Simulation summary

Crystal & Symmetry & Case & Theory & Result & measured \\
\hline
La2Ir2Ni & C2/m & Pt substituting for Ir, 1 in 12 & r2SCAN meta-GGA & a 7.112 Å; cell parameter along the b axis 8.665 Å; length of lattice vector c 4.286 Å; mean distance between the dopant and its 10 nearest neighbours 2.936 Å; atomic volume change ΔΩ/Ω$_{0}$ 0.314 % & - \\
CaBiO$_{2}$I & Cmcm & - & HSE06 hybrid DFT & a 5.740 Å; cell parameter along the b axis 13.43 Å; length of lattice vector c 5.646 Å; density 6.227 g/cm^3; avg. NN distance r$_{NN}$ 2.509 Å; closest atom–atom distance 2.215 Å & - \\
Fe3Ni & Pm-3n & Pt substituting for Ni, 25% Pt & r2SCAN meta-GGA & a 4.584 Å; mean distance between the dopant and its 12 nearest neighbours 2.608 Å; atomic volume change ΔΩ/Ω$_{0}$ 3.243 % & - \\
AgSnSb & P3m1 & - & r²SCAN+rVV10 & a 4.121 Å; length of lattice vector c 5.089 Å; density 7.728 g/cm^3; avg. NN distance r$_{NN}$ 2.890 Å; avg. distance from Ag to its 6 NNs 2.895 Å & - \\
SrMnIrP$_{2}$ & I$\bar{4}$m2 & - & DFT (PBEsol) & a 3.937 Å; length of lattice vector c 11.17 Å; density 7.607 g/cm^3; avg. NN distance r$_{NN}$ 2.473 Å; closest atom–atom distance 2.283 Å & - \\
Rb2LaNb2O7Cl & P4/mmm & - & r2SCAN meta-GGA & a 3.886 Å; length of lattice vector c 15.07 Å & a = 3.887, c = 14.91 Å (diffraction) \\
Mg3Ir2PdIn3 & - & (10-10) film, about 13 Å thick (on the ordered crystal's own axes) & DFT (PBEsol) & a 3.123 Å; cell parameter along the b axis 7.674 Å; avg. NN distance r$_{NN}$ 2.701 Å; thickness excluding van der Waals radii 11.68 Å & - \\
Mo2Rh3Co3 & P-6m2 & Cu substituting for Co, 1 in 9 & r2SCAN meta-GGA & a 5.327 Å; length of lattice vector c 4.253 Å; mean distance between the dopant and its 12 nearest neighbours 2.658 Å; atomic volume change ΔΩ/Ω$_{0}$ 0.551 % & - \\
Au7Zn2Ga2 & Imm2 & - & r2SCAN meta-GGA & a 4.212 Å; cell parameter along the b axis 12.54 Å; length of lattice vector c 7.023 Å; density 14.76 g/cm^3; avg. NN distance r$_{NN}$ 2.670 Å; closest atom–atom distance 2.638 Å & - \\
SnGe$_{6}$ & R$\bar{3}$m & - & r2SCAN meta-GGA & a 4.109 Å; length of lattice vector c 70.56 Å & - \\
Zr$_{3}$Ag$_{5}$ & P4/mmm & - & r2SCAN meta-GGA & a 3.361 Å; length of lattice vector c 13.79 Å; density 8.664 g/cm^3; avg. NN distance r$_{NN}$ 2.905 Å; closest atom–atom distance 2.834 Å & - \\
Ag$_{6}$SnSb & P4/mmm & - & r2SCAN meta-GGA & a 4.239 Å; length of lattice vector c 8.507 Å & - \\
InAl$_{5}$P$_{2}$Sb$_{4}$ & P1 & - & r2SCAN meta-GGA & a 4.240 Å; cell parameter along the b axis 8.516 Å; length of lattice vector c 9.500 Å & - \\
LiBa5Nb4O15 & R-3m & - & r2SCAN meta-GGA & a 5.803 Å; length of lattice vector c 35.75 Å & a = 5.801, c = 35.675 Å (298 K, diffraction) \\
1T-PtSe$_{2}$ & - & Fe-for-Pt substitution, site fraction 1/9 & r²SCAN+rVV10 & a 3.727 Å; length of lattice vector c 5.165 Å; mean distance between the dopant and its 6 nearest neighbours 2.429 Å; atomic volume change ΔΩ/Ω$_{0}$ -3.242 % & - \\
Fr3K2AgSb2 & R-3m & P substituting for Sb, 1 in 8 & r2SCAN meta-GGA & a 6.320 Å; length of lattice vector c 29.49 Å; d$_{avg}$ (doped site to nearest atom) 2.427 Å; atomic volume change ΔΩ/Ω$_{0}$ -1.893 % & - \\
YCuW2O8 & P2/c, No. 13 & Mn-on-Cu substitution (MnCu), 1 of 4 replaced & r2SCAN meta-GGA & a 5.037 Å; cell parameter along the b axis 5.752 Å; length of lattice vector c 10.80 Å; mean distance between the dopant and its 4 nearest neighbours 2.124 Å; atomic volume change ΔΩ/Ω$_{0}$ -1.208 % & - \\
LaCoC & P2$_{1}$/c & - & r2SCAN meta-GGA & a 5.333 Å; cell parameter along the b axis 6.250 Å; length of lattice vector c 6.501 Å; density 7.457 g/cm^3; avg. NN distance r$_{NN}$ 2.185 Å; interaxial angle β in the conventional cell 120.4 deg & - \\
VFe4Pt5 & P4/mmm & - & r2SCAN meta-GGA & a 2.725 Å; length of lattice vector c 18.75 Å; density 14.90 g/cm^3; avg. NN distance r$_{NN}$ 2.679 Å; closest atom–atom distance 2.675 Å & - \\
Cd6SSe3Te2 & Cm & - & r2SCAN meta-GGA & a 22.85 Å; cell parameter along the b axis 4.414 Å; length of lattice vector c 7.198 Å & - \\
Cu$_{3}$Sn & P6$_{3}$/mmc & Na-for-Sn substitution, site fraction 1/6 & r2SCAN meta-GGA & a 5.521 Å; length of lattice vector c 4.263 Å; mean distance between the dopant and its 12 nearest neighbours 2.796 Å; atomic volume change ΔΩ/Ω$_{0}$ 0.216 % & - \\
Fe$_{3}$Co$_{5}$ & P4mm & Mn-for-Fe substitution (site 1 of 3), site fraction 1/12 & r2SCAN meta-GGA & a 2.820 Å; length of lattice vector c 11.39 Å; mean distance between the dopant and its 8 nearest neighbours 2.475 Å; atomic volume change ΔΩ/Ω$_{0}$ 0.346 % & - \\
TiTaNb6 & Amm2 & - & r2SCAN meta-GGA & a 4.612 Å; cell parameter along the b axis 6.628 Å; length of lattice vector c 9.370 Å & - \\
Cu$_{2}$HgSiS$_{2}$Se$_{2}$ & C2 & - & r2SCAN meta-GGA & a 11.89 Å; cell parameter along the b axis 5.608 Å; length of lattice vector c 5.615 Å & - \\